Computed values

Q: What does HSE06 give for tetragonal TiVGe (space group P4/nmm)?
A: The density of states within about 0.2 eV of the Fermi energy is 0.403 states/eV per atom.

Q: What does SevenNet-0+D3(BJ) (machine-learned potential) give for monoclinic Na3InP2O8 (space group C2/m)?
A: The mean atomic volume is 11.9 A^3/atom.
Measurements on Na3InP2O8 (P21/m) find a volume of 11.85 Å³/atom (diffraction).